Computed values

Crystal; Space group; System; Theory; Remark; Result; expt.
NbPt2SSe5; P3m1; at 2 GPa; rev-vdW-DF2; -; mean atomic volume 20 Å^3/atom; -
Au3Al; I4/mmm; -; r2SCAN meta-GGA; -; heat of formation -0.2 eV per atom; -
La3Cu3Bi4; I-43d; -; DFT (PBEsol); doubtful: the gap is so narrow that the bands may be inverted; directionally averaged hole effective mass (harmonic mean) 0.430 m0; -
neon (Ne); Fm-3m; -; rVV10; -; Poisson's ratio νH in the Hill approximation 0.297; -
lithium oxide (Li2O); Pnma; +0.75% uniaxial strain along [001]; PET-MAD-S 1.6+D3(BJ) (machine-learned potential); -; mean atomic volume 7 Å^3/atom; unstrained Li2O (Fm-3m): volume 8.22 Å³/atom (diffraction)
Hf2TiW3C2; P3m1; -; OFR2; -; theoretical energy gap 0.0 eV; -
InAl4N2As3; R3m; -; r2SCAN meta-GGA; -; heat of formation -0.4 eV per atom; -
MoCo2Ti; I-4m2; at 10 GPa; WC; -; "DOS near EF (about ±0.2 eV) 1.025 states/eV per atom; average vF 2.618 10⁵ m/s"; -
Y5N; R-3m; -1.5% uniaxial strain along [1-100]; DFT (PBEsol); -; mean atomic volume 25 Å^3/atom; -
MgIn2SiSe6; R-3; -; SevenNet-l3i5 (machine-learned potential); -; heat of formation -0.5 eV per atom; -
Cd5SnS5Se; Cm; on the lattice of Cd5ZnS5Se; r2SCAN meta-GGA; -; me* 0.44 m0; -
Ca2CoAu3; C2/m; -; HSE06 hybrid DFT; -; mean atomic volume 21 Å^3/atom; -
RbNCO; R3m; on the lattice of KNCO; r2SCAN meta-GGA; without LO-TO splitting; highest optical phonon frequency at Γ 2260 1/cm; -
CeCuPb; P63/mmc; -; SevenNet-0 (machine-learned potential); -; K0 52 GPa; -
CFN; P4/nmm; -; rVV10; -; lowest ω_opt(Γ) (< 0 if imaginary) 59.24 1/cm; -
Mg3SnSi2O8; C2/m; +1% biaxial strain in the (100) plane; r2SCAN meta-GGA; -; "directionally averaged hole effective mass (harmonic mean) 2.408 m0; energy relative to the unstrained structure 1.401 meV per atom; mean in-plane stress σ∥ (positive = tensile) 1.983 GPa"; -
arsenic(III) oxide (As2O3); R3m; -2% uniaxial strain along [1-100]; rVV10; doubtful: it relaxed to a cell whose proportions differ from the given one's by over 8%; mean atomic volume 18 Å^3/atom; unstrained As2O3 (P21/c): volume 15.41 Å³/atom (diffraction)
ordered Ba0.5Sr0.5Ge2O3; Amm2; -; DFT (PBEsol); -; theoretical minimum vertical band gap 1.234 eV; -
NiCr2TiO6; R3; -; DFT (PBEsol); -; "lattice parameter along the a axis 4.932 angstrom; unit-cell edge length c 13.64 angstrom; mass density 5.314 g/cm3; average nearest-neighbor distance 1.915 angstrom"; -
Ir3Co; C2/m; spins parallel; DFT (PBEsol); doubtful; net spin moment 0.3 μB per atom; -
MnCu4Sn; R3m; -; DFT (PBEsol); -; mean atomic volume 13 Å^3/atom; -
LaAu4Al3; P4/mmm; -; BLYP; doubtful: it includes the strain energy of another functional's geometry; heat of formation -0.6 eV per atom; -
LaH2Br; R-3m; -; r2SCAN+D3(BJ); -; mean atomic volume 19 Å^3/atom; -
CrNiSi; Pnma; spins up-up-down-down; DFT (PBEsol); -; "lattice parameter along the a axis 5.668 angstrom; lattice constant b 3.543 angstrom; unit-cell edge length c 6.827 angstrom; mass density 6.724 g/cm3; average nearest-neighbor distance 2.294 angstrom"; CrNiSi (Pnma): a = 5.667, b = 3.613, c = 6.887 Å (powder, Guinier X-ray diffraction, on the paper's own axes)